[PET-OMAD-S (machine-learned potential)] CuY3Zn2 (P-3m1, #164): shear modulus (Hill average) = 30.40 GPa, Young's modulus (Hill average) = 78.71 GPa, elastic constant C11 = 108.1 GPa, elastic constant C12 = 46.09 GPa, elastic constant C13 = 37.33 GPa, elastic constant C33 = 117.3 GPa
[HSE06] InLa2NSr (P4/mmm, #123): energy of formation = -0.84 eV/atom
[PET-OMAD-S (machine-learned potential)] RbAu (Fm-3m): volume = 40.2 Å³/atom; vs measured: RbAu (Pm-3m): volume 34.64 Å³/atom (diffraction)
[PBEsol] alpha-germanium monotelluride (R3m, #160), (10-10) plane strained biaxially by -0.8%: calculated band gap = 0.29 eV; vs measured: unstrained GeTe (R3m): optical gap 0.5 eV